Simulation summary

Experimentally, unstrained Ag2V4O11 (C2/m) has a volume of 12.13 Å³/atom (diffraction). At the MACE-MPA-0 (machine-learned potential) level, ε-silver vanadium oxide (space group C2/m, monoclinic) (-1.5% strain applied along the [001] axis) shows a V/N of 13 A^3/atom. At the PBEsol level, FeMnNi9Pt (space group Amm2, orthorhombic) (+2.4% (001) biaxial strain) shows a computed VBM–CBM gap of 0.0 eV. According to r²SCAN, AlIn2Sb3 (space group P3m1, trigonal) has a GH of 25.32 GPa, a Young's modulus E in the Hill approximation of 64.47 GPa, a c11 of 85.37 GPa, a c12 of 30.35 GPa and a c13 of 25.58 GPa. According to LDA, Ge3Si11 (space group R3m, rhombohedral) (remark: doubtful: the gap is so narrow that the bands may be inverted) has an effective mass of electrons of 0.27 m0. Experiment gives SiO2 (Fd-3m) a volume of 15.04 Å³/atom (diffraction). According to PBE, ideal beta-cristobalite silicon dioxide has a V/N of 17 A^3/atom. At the PBE level, CrMoN2 (space group P3m1) shows a mean density of states in a window of roughly ±0.2 eV centred on EF of 0.581 states/eV per atom, a spin polarization around the Fermi energy of 39.40 % and a maximum atom-resolved spin moment of 2.003 μ_B. Measurements on CuInSe2 (chalcopyrite, I-42d) find a hole mass of 0.71 m_e (300 K). At the PBEsol+U level, copper indium diselenide (space group P6_3/mmc, hexagonal) (remark: doubtful: the gap is so narrow that the bands may be inverted) shows a hole effective mass mh* harmonically averaged over directions of 0.562 m0. According to PBE, Ge7Sn5 (space group P3, trigonal) has an E_f of 0.1 eV per atom. At the PBEsol level, RbK5Br6 (space group C2/m) shows an average Br-site bond length (6 nearest neighbors) of 3.295 Å. As measured, unstrained CrVO4 (Cmcm) has a volume of 11.38 Å³/atom (diffraction). At the PBE level, CrVO4 (space group P-421m) (+2.4% biaxial strain in the (100) plane) shows a V/N of 10 A^3/atom. According to PBE+D3(BJ), CoNiO4 (space group R-3m, rhombohedral) (-4.5% strain applied along the [11-20] axis) has a V/N of 10 A^3/atom. At the r²SCAN level, Cd2Co3N2Ni3 (space group Pmmm, orthorhombic) (+1.5% strain applied along the [100] axis) shows a mean density of states in a window of roughly ±0.2 eV centred on EF of 0.469 states/eV per atom, a spin polarization around the Fermi energy of -53.54 % and a maximum atom-resolved spin moment of 1.375 μ_B.